DFT results

The (101) face of Au1 Pt1 [P4/mmm] (9.1 Å film) was studied in PW91 (remark: doubtful: it includes the strain energy of another functional's geometry), where its surface energy per unit area equals 1.16 J m⁻².
Within PBE, the (10-10) face of ordered Ga0.5Al0.5 [R-3m] (5.0 Å film) is found to have an average nearest-neighbour interatomic distance of 2.648 Å, a separation of the film's two opposite outermost atomic planes of 3.067 Å and a shortest interatomic contact of 2.587 Å.
The (111) surface of Ca2Si [Fm-3m] (8.3 Å film) was studied in HSE06@PBE, where its computed E_g (direct) equals 1.533 eV. In the lab, bulk Ca2Si (Pnma) shows a band gap of 0.9 eV (298 K).
Neutral Va_Ni in In1 Ni2 Sc2 [P4/mbm] (30-atom cell, from the pure elements) was studied in PET-OMat-S (machine-learned potential), where its formation energy E_f equals 0.87 eV.
Within HSE06@PBE, Pb1 Se1 Te1 Zn1 [R3m] is found to have a computed largest E_g near the Fermi energy of 0.979 eV and a computed E_gap (HOMO-LUMO) of 0.979 eV.
A sheet of RhAsI [P3m1] (1 layer) was studied in PBE, where its average DOS within approximately ±0.2 eV of the Fermi level equals 0.696 states/eV per atom.
Within PBEsol, the (001) face of Be1 In1 N1 [Cmce] (7.5 Å film) is found to have an average nearest-neighbour interatomic distance of 1.828 Å, a separation of the film's two opposite outermost atomic planes of 6.986 Å and a shortest interatomic contact of 1.549 Å.
The (010) face of C1 N2 Ti3 [C2/c] (9.0 Å film) was studied in PBEsol, where its average nearest-neighbour interatomic distance equals 2.045 Å, its separation of the film's two opposite outermost atomic planes equals 7.567 Å and its shortest interatomic contact equals 1.990 Å.
The (110) face of ordered Ta0.5Nb0.5Ru [P4/mmm] (6.5 Å film) was studied in PBE, where its average DOS within approximately ±0.2 eV of the Fermi level equals 0.919 states/eV per atom.
Hf3 S9 Se1 Zr2 [Cm] was studied in LDA (remark: doubtful), where its conduction-band effective mass equals 0.62 m0.
Within PBEsol, ordered PtSn0.5Si0.5 [Pmn21] is found to have a cell volume per atom of 17.0 Å³/atom.
The (010) face of Hf1 O4 V1 [Pc] (9.9 Å film) was studied in PW91, where its IP equals 4.58 eV.
Within PBE, α-bismuth is found to have a cell volume per atom of 36.7 Å³/atom. In the lab, Bi (R-3m) shows a volume of 34.99 Å³/atom (4 K, diffraction).
Sn_P in boron phosphide (BP) [Imm2] (under -1.2% of biaxial strain in the (110) plane, 1 in 16) was studied in PET-OMAD-S (machine-learned potential), where its energy of substitution equals 3.35 eV.
C5 Ta4 Zr1 [C2/m] was studied in PBEsol, where its min. optical phonon freq. at Γ (imag. as negative) equals 99.12 1/cm.
Within PET-OMat-S (machine-learned potential), the (110) face of galena (lead(II) sulfide) [Fm-3m] (10.4 Å film) is found to have a surface energy per unit area of 0.47 J m⁻².
Within PBEsol, the (110) face of Pb1 Se5 Sn4 [I4/mmm] (6.0 Å film) (remark: doubtful) is found to have a surface energy per unit area of 0.15 J m⁻².
WMoSe3Te [P3m1] was studied in HSEsol, where its computed largest E_g near the Fermi energy equals 1.235 eV and its computed E_gap (HOMO-LUMO) equals 1.235 eV.
ordered Zr0.25Ti0.75S2 [Cm] was studied in SevenNet-0+D3(BJ) (machine-learned potential), where its formation enthalpy equals -1.34 eV per atom.
Within r2SCAN, Ga2 La1 O6 Y1 [R32] is found to have a formation enthalpy of -2.94 eV per atom.
Within PBE, a (001) film of ScLuO3 (about 12 Å thick (on the ordered crystal's own axes), with Se for the outermost O) is found to have an IP of 4.92 eV.
Within PET-MAD-S 1.6+D3(BJ) (machine-learned potential), neutral Va_Se (site 1 of 3) in arsenic selenide (As2Se3) [C2/m] (30-atom cell, As-rich) is found to have a formation energy E_f of 1.33 eV.
Within LDA+SOC, a sheet of 1T-HfSe2 [P-3m1] (3 layers) is found to have an electron affinity (EA) of 5.32 eV.
The (001) face of α-germanium (5.8 Å film, hydrogen-capped) was studied in rSCAN, where its electron affinity (EA) equals 3.28 eV.